Computed values

tetragonal tungsten disilicide [I4/mmm] | PBEsol | electronic DOS in a window of about ±0.2 eV centered on the Fermi energy: 0.090 states/eV per atom
hcp tin [P6_3/mmc] | AM05 | electronic DOS in a window of about ±0.2 eV centered on the Fermi energy: 0.522 states/eV per atom | Fermi-surface average of vF: 12.16 10⁵ m/s
CeCdCuO4 [I4mm] | LDA+U | electronic DOS in a window of about ±0.2 eV centered on the Fermi energy: 0.153 states/eV per atom
NbSSe, ultrathin sheet | PBE | electronic DOS in a window of about ±0.2 eV centered on the Fermi energy: 0.938 states/eV per atom
RuCuAl4 [Cmmm], +1% biaxial strain parallel to (100) | PBE | electronic DOS in a window of about ±0.2 eV centered on the Fermi energy: 0.307 states/eV per atom
Ag2CuSn [Pmn2_1], -1.5% biaxial strain parallel to (001) | PBEsol | electronic DOS in a window of about ±0.2 eV centered on the Fermi energy: 0.260 states/eV per atom | elastic strain energy: 3.044 meV/atom | mean in-plane stress (negative in compression): -1.814 GPa
ZrCuSi2 [P4/nmm] | LDA (VWN) | electronic DOS in a window of about ±0.2 eV centered on the Fermi energy: 0.412 states/eV per atom
MgScGe2 [Amm2], +1.6% biaxial strain parallel to (001) | r2SCAN | electronic DOS in a window of about ±0.2 eV centered on the Fermi energy: 0.448 states/eV per atom | Fermi-surface average of vF: 4.353 10⁵ m/s
KEuAu2Al2 [Cm] | PBE (remark: doubtful) | electronic DOS in a window of about ±0.2 eV centered on the Fermi energy: 0.706 states/eV per atom | DOS spin polarization near EF: 42.48 %
MoTaTe4 [P-6m2], +2% biaxial strain parallel to (0001) | PBEsol | electronic DOS in a window of about ±0.2 eV centered on the Fermi energy: 0.525 states/eV per atom
CuO4I [I-42m] | r2SCAN+rVV10 (remark: doubtful) | electronic DOS in a window of about ±0.2 eV centered on the Fermi energy: 0.214 states/eV per atom
AgCu2Ti [F-43m] | r2SCAN | electronic DOS in a window of about ±0.2 eV centered on the Fermi energy: 0.832 states/eV per atom | Fermi-surface average of vF: 3.205 10⁵ m/s
cobalt monosilicide [P4/mmm] | LDA (VWN) | electronic DOS in a window of about ±0.2 eV centered on the Fermi energy: 0.768 states/eV per atom | DOS spin polarization near EF: -5.53 % | maximum local spin moment: 0.287 μ_B
WC-type molybdenum phosphide, -3% biaxial strain parallel to (0001) | r2SCAN | electronic DOS in a window of about ±0.2 eV centered on the Fermi energy: 0.321 states/eV per atom | Fermi-surface average of vF: 7.292 10⁵ m/s
HfNb2N3 [P-3m1] | r2SCAN | electronic DOS in a window of about ±0.2 eV centered on the Fermi energy: 0.416 states/eV per atom
MgY2GeS6 [P-6m2] | PBEsol | electronic DOS in a window of about ±0.2 eV centered on the Fermi energy: 0.366 states/eV per atom
L12 Ni3Ge, under an applied pressure of 2 GPa | PBEsol (remark: doubtful) | electronic DOS in a window of about ±0.2 eV centered on the Fermi energy: 0.470 states/eV per atom
L12 HfRh3 | AM05 | electronic DOS in a window of about ±0.2 eV centered on the Fermi energy: 0.883 states/eV per atom | Fermi-surface average of vF: 4.316 10⁵ m/s
Zr2AlC MAX phase [P63/mmc], at 3 GPa | PBE | electronic DOS in a window of about ±0.2 eV centered on the Fermi energy: 0.347 states/eV per atom
InLiSe [P4/mmm] | PBEsol | electronic DOS in a window of about ±0.2 eV centered on the Fermi energy: 0.339 states/eV per atom | Fermi-surface average of vF: 7.195 10⁵ m/s | shear modulus (VRH average): 14.55 GPa | VRH Young's modulus: 37.41 GPa | C11: 53.26 GPa | C12: 18.15 GPa
PtFe2 [P-3m1] | PBE | electronic DOS in a window of about ±0.2 eV centered on the Fermi energy: 1.067 states/eV per atom | Fermi-surface average of vF: 2.895 10⁵ m/s | DOS spin polarization near EF: -67.73 % | maximum local spin moment: 2.797 μ_B
rocksalt ferrous oxide, relaxed from I4/mmm | SCAN | electronic DOS in a window of about ±0.2 eV centered on the Fermi energy: 0.580 states/eV per atom | Fermi-surface average of vF: 3.352 10⁵ m/s | DOS spin polarization near EF: -99.92 % | maximum local spin moment: 3.678 μ_B [expt.: ordered moment 4.03 μB (for Fe, for the composition Fe₀.₉₉O, at 8 K, by neutron diffraction, on a powder)]
orthorhombic nickel germanide [Pnma], -0.8% [100] uniaxial strain | r2SCAN | electronic DOS in a window of about ±0.2 eV centered on the Fermi energy: 0.300 states/eV per atom | elastic strain energy: 0.508 meV/atom | axial stress under uniaxial loading (tensile positive): -1.398 GPa
Li2AgHF2 [P-3m1], ε_biax = -2.25% in the (0001) plane, all other strains zero | PBE (remark: doubtful) | electronic DOS in a window of about ±0.2 eV centered on the Fermi energy: 0.057 states/eV per atom